Calculated properties

BeP<sub>2</sub> (space group C2/c) / r2SCAN+rVV10 / shear modulus G: 78 GPa / tensile modulus: 184 GPa
Ni<sub>11</sub>Mn<sub>3</sub>O<sub>16</sub> (space group C2/m) / r2SCAN+U / shear modulus G: 93 GPa / tensile modulus: 237 GPa
BaMn2As2 (space group I4/mmm) / r2SCAN+rVV10 / shear modulus G: 32 GPa / tensile modulus: 80 GPa
TlFe(CO3)(SeO3) (space group P1) / r2SCAN+U+rVV10 / shear modulus G: 27 GPa / tensile modulus: 70 GPa
Zr<sub>2</sub>Ni<sub>5</sub>Rh (space group Amm2) / r²SCAN / shear modulus G: 75 GPa / tensile modulus: 199 GPa
Sc<sub>2</sub>ZrTlP<sub>2</sub>S<sub>2</sub> (space group P6<sub>3</sub>/mmc) / r²SCAN / shear modulus G: 45 GPa / tensile modulus: 114 GPa
MnCu<sub>2</sub>P<sub>2</sub> (space group P-3m1) / r²SCAN / shear modulus G: 32 GPa / tensile modulus: 87 GPa
Tl2Rh5O10 (space group P21/m) / r²SCAN / shear modulus G: 26 GPa / tensile modulus: 69 GPa
BaSrMgMoO<sub>6</sub> (space group F-43m) / r²SCAN / shear modulus G: 86 GPa / tensile modulus: 214 GPa
CsNb<sub>2</sub>Sb<sub>2</sub> (space group P-3m1) / r2SCAN+rVV10 / shear modulus G: 12 GPa / tensile modulus: 33 GPa
Sr<sub>4</sub>Sn<sub>2</sub>RuO<sub>10</sub> (space group P2<sub>1</sub>/c) / r²SCAN / shear modulus G: 65 GPa / tensile modulus: 171 GPa
Sm<sub>2</sub>HfN<sub>3</sub> (space group C2/m) / r²SCAN / shear modulus G: 134 GPa / tensile modulus: 326 GPa
CoNi$_{7}$OSe$_{15}$ (space group P1, triclinic) / r²SCAN / shear modulus G: 48 GPa / tensile modulus: 120 GPa
Mn2Fe3Sb4 (space group C2/m) / r²SCAN / shear modulus G: 31 GPa / tensile modulus: 77 GPa
YAgPd<sub>6</sub>O<sub>8</sub> (space group Pm-3) / r²SCAN / shear modulus G: 49 GPa / tensile modulus: 135 GPa
Sc<sub>2</sub>TeSe (space group Fd-3m) / r²SCAN / shear modulus G: 39 GPa / tensile modulus: 99 GPa
Pd<sub>6</sub>InBi<sub>11</sub> (space group Pmm2) / r²SCAN / shear modulus G: 20 GPa / tensile modulus: 55 GPa
HfNb4Si2Sb (space group C2/m) / r²SCAN / shear modulus G: 108 GPa / tensile modulus: 269 GPa
KVN<sub>2</sub> (space group R3) / r²SCAN / shear modulus G: 20 GPa / tensile modulus: 53 GPa
LiRhCdSn (space group F-43m) / r2SCAN+rVV10 / shear modulus G: 39 GPa / tensile modulus: 104 GPa
BeAl<sub>2</sub>O<sub>4</sub> (space group R-3) / r²SCAN / shear modulus G: 74 GPa / tensile modulus: 193 GPa [measured: BeAl2O4 (Pnma): shear modulus 160 GPa (single crystal, aggregate average of measured single-crystal elastic constants), Young's modulus 446 GPa]
FeNi<sub>8</sub>Ga<sub>3</sub> (space group Immm) / r²SCAN / shear modulus G: 78 GPa / tensile modulus: 207 GPa
Ni3Ti5GeO15 (space group P21) / r2SCAN+U / shear modulus G: 75 GPa / tensile modulus: 199 GPa
Mg3CoO4 (space group Pm-3m) / r2SCAN+U+rVV10 / shear modulus G: 123 GPa / tensile modulus: 300 GPa